Compound  Space group  System  lab value  Functional  Remark  Result
Pb2Zn2SeTe3  P3m1  -  -  rev-vdW-DF2  -  energy of formation -0.20 eV/atom
Ru$_3$Ni$_2$Al$_5$  P2/m, #10  +1.5% biaxial strain in the (001) plane, other dimensions held  -  LAK  -  density of states within about 0.2 eV of the Fermi level 0.221 states/eV per atom
zircon-type ScVO4  I41/amd  -3% biaxial strain in the (110) plane  unstrained ScVO4 (I41/amd): volume 11.72 Å³/atom (diffraction)  MACE-MPA-0 (machine-learned potential)  -  volume 11.9 Å³/atom
SrZn$_2$Au$_2$Al$_2$  R$\bar{3}$m, #166  -  -  PET-OMat-S (machine-learned potential)  -  lowest optical phonon at the zone centre (negative if imaginary) 28.21 cm⁻¹
YAgSn  P6$_3$mc, #186  +3.6% biaxial strain in the (0001) plane  -  r²SCAN  -  density of states within about 0.2 eV of the Fermi level 0.153 states/eV per atom; energy relative to the unstrained cell 33.03 meV/atom; mean in-plane stress, positive in tension 5.792 GPa
Co$_5$Mo$_3$  P4/mmm, #123  -  -  SevenNet-l3i5 (machine-learned potential)  not the ground state; doubtful: it relaxed to a cell whose proportions differ from the given one's by over 8%  lowest optical phonon at the zone centre (negative if imaginary) 63.53 cm⁻¹
MgZnMo2As4  P-3m1  -  -  AM05  -  energy of formation -0.20 eV/atom
W$_2$InC  P6$_3$/mmc, #194  -  -  MS-PBEl  -  density of states within about 0.2 eV of the Fermi level 0.636 states/eV per atom
Mn$_5$Co  Cmmm, #65  -  -  LDA  doubtful  density of states within about 0.2 eV of the Fermi level 1.295 states/eV per atom; spin polarisation near the Fermi level -6.24 %; largest spin moment on one atom 0.875 μB
Cu2B2S3Se  P1  C2 order with 50% unlike pairs  -  r²SCAN  -  volume 14.7 Å³/atom
Co$_3$Cu$_3$Al$_2$  Amm2, #38  +0.75% biaxial strain in the (001) plane  -  MACE-MPA-0 (machine-learned potential)  -  volume 11.9 Å³/atom
Cd$_2$Hg$_3$ZnS$_6$  Cm, #8  -  -  MACE-MPA-0+D3(BJ) (machine-learned potential)  -  lowest optical phonon at the zone centre (negative if imaginary) 19.22 cm⁻¹
Sc$_8$AsP$_3$Te$_4$  R$\bar{3}$m, #166  -  -  GGA-PBEsol  -  energy of formation -1.44 eV/atom
alpha-Ti$_3$C$_2$Si  -  +3% biaxial strain in the (10-10) plane  -  LDA  -  density of states within about 0.4 eV of the Fermi level 0.335 states/eV per atom
Mo$_2$WSi$_3$C$_6$  P3m1, #156  -  -  PET-OMat-S (machine-learned potential)  -  elastic constant C44 37.83 GPa; Poisson's ratio (Hill average) 0.355; longitudinal speed of sound in a polycrystal 6.930 km/s; transverse speed of sound in a polycrystal 3.283 km/s; elastic Debye temperature 485.8 K
In$_6$AsN$_5$  P31m, #157  -  -  LAK  -  volume 18.0 Å³/atom